We ran mBJ on LiInTe2 (lithium indium telluride) (R3m, #160) and found that its directionally averaged hole effective mass (harmonic mean) is 0.550 m_e. We ran PBE+D3(BJ)-ATM on KSrCO3F (P-6m2, #187) (uniaxial strain ∥ [0001]: +4.5%, transverse dimensions constant) (remark: doubtful) and found that its directionally averaged hole effective mass (harmonic mean) is 1.928 m_e. We ran LDA on Li2NbTaO6 (R3) (on the lattice of Li2NbBiO6) and found that its directionally averaged hole effective mass (harmonic mean) is 1.892 m_e. We ran PBEsol on Ba2PbHfO6 (P4/mmm) (remark: doubtful) and found that its directionally averaged hole effective mass (harmonic mean) is 1.170 m_e. When CsNaF2 (R-3m) (+1.5% biaxial strain in the (0001) plane, other dimensions held) is calculated with revPBE (remark: doubtful), the directionally averaged hole effective mass (harmonic mean) is 3.323 m_e. When In2Sn2O7 (Fd-3m, #227) is calculated with PBE (remark: doubtful: the gap is so narrow that the bands may be inverted), the directionally averaged hole effective mass (harmonic mean) is 0.933 m_e. We ran LDA on ordered GaSe0.75S0.25 (P3m1, #156) (-4.5% equibiaxial strain in (0001), other strain components zero) and found that its directionally averaged hole effective mass (harmonic mean) is 0.326 m_e. We ran r2SCAN on La2TiO5 (Pnma, #62) and found that its directionally averaged hole effective mass (harmonic mean) is 2.182 m_e. When ordered SnGe0.5Si1.5N4 (Pm, #6) (-3% equibiaxial strain in (001), other strain components zero) is calculated with PBEsol (remark: doubtful), the directionally averaged hole effective mass (harmonic mean) is 1.446 m_e and the strain energy Es is 24.42 meV/atom. Experimentally, CuCrO2 (R-3m) has an ordered moment of 2.8 μB (for Cr, give or take 0.2, the largest moment of an elliptical helix, at 5 K, by neutron diffraction, on a single crystal). When CuCrO2 (cuprous chromite) (C2/m, #12) is calculated with r2SCAN, the directionally averaged hole effective mass (harmonic mean) is 1.537 m_e and the maximum local spin moment is 2.808 μB. We ran revPBE+D3(BJ) on Rb5NaSe3 (P-62m, #189) (remark: doubtful) and found that its directionally averaged hole effective mass (harmonic mean) is 0.879 m_e. When BiNbO4 (bismuth niobate) (Cmmm, #65) is calculated with PBE+rVV10L, the directionally averaged hole effective mass (harmonic mean) is 0.342 m_e.